PdSb2 (Pnnm), -1.2% [010] uniaxial strain by vdW-DF3-opt2 => mean atomic volume 24.0 A^3/atom; vs experimental value: unstrained PdSb2 (Pa-3): volume = 22.51 Å³/atom (diffraction)
BaZn4La (F-43m) by LAK => mean atomic volume 24.6 A^3/atom
YCuOS (P4/nmm), at 5 gigapascals by WC => mean atomic volume 14.1 A^3/atom
In2GaTe3 (P-3m1), under biaxial strain of -2% in the (0001) plane by r2SCAN meta-GGA => mean atomic volume 28.0 A^3/atom